{"formula": "Ba8In8O19", "sg": "Cm", "xc": "HSE06 hybrid DFT", "calculated band gap including spin-orbit coupling [eV]": 2.51}
{"formula": "GaRh3S6", "sg": "P21", "case": "wavelength: 248", "xc": "HSE06 hybrid DFT", "HSE06 refractive index at 248 nm": 2.32, "double refraction at 248 nm calculated from HSE06 hybrid-functional bands": 0.199}
{"formula": "Al2LiPt", "sg": "Fm-3m", "xc": "DFT (PBEsol)", "atomic volume [A^3/atom]": 13.8, "lab value": "volume 13.44 Å³/atom (diffraction)"}
{"formula": "Mg2Sn2AsP3", "sg": "C2", "xc": "AMSET without the carriers' screening of phonons (r2SCAN's bands fitted to HSE06's, with spin-orbit coupling)", "relative contribution of polar optical phonons to electron scattering in the pure crystal at 900 K [%]": 93, "best-to-worst-axis S²σ ratio at 900 K from AMSET, at the electron concentration that maximizes the best-axis S²σ": 1.4, "(S²σ)_max along the best-performing axis (n-type, T = 900 K, AMSET) [μW/(cm K²)]": 36.5, "electrical conductivity at an electron concentration of 10¹⁹ cm⁻³ and 900 K (AMSET) [S/cm]": 118, "AMSET-calculated mobility at 900 K for an electron concentration of 10¹⁹ cm⁻³ [cm²/Vs]": 74}
{"formula": "Ruddlesden–Popper Ba3O7Zr2", "xc": "HSE06 hybrid DFT", "calculated electronic band gap [eV]": 4.68}
{"formula": "La4Bi2Sb", "sg": "I-42d", "case": "(100) surface", "xc": "DFT (PBEsol)", "specific surface energy [J m⁻²]": 0.89}
{"formula": "LaTaO4", "sg": "Cmc21", "xc": "r2SCAN meta-GGA", "calculated density [g/cm3]": 7.76, "formation energy with respect to competing phases [meV/atom]": -49, "E_coh [eV per atom]": 7.39}
{"formula": "CaI2Te3Y3", "sg": "R3m", "xc": "r2SCAN+rVV10", "shear modulus of elasticity [GPa]": 16, "Young's modulus [GPa]": 40}
{"formula": "Ba2NbO6Tl", "sg": "I4/m", "xc": "HSE06 hybrid DFT", "calculated direct gap Eg^dir [eV]": 3.88, "calculated density [g/cm3]": 7.51, "formation energy with respect to competing phases [meV/atom]": -26}
{"formula": "Os4ReTi5", "sg": "R-3m", "xc": "DFT (PBEsol)", "square-wire resistivity ρ (w = 8 nm, T = 300 K) [μΩ·cm]": 21.2}
{"formula": "yttrium dibromide(107) slab", "sg": "I4/mmm", "xc": "r2SCAN+rVV10", "work function [eV]": 3.40}
{"formula": "B4Sc3Se", "sg": "P-6m2", "xc": "DFT (PBEsol)", "heat of formation [eV per atom]": -1.01}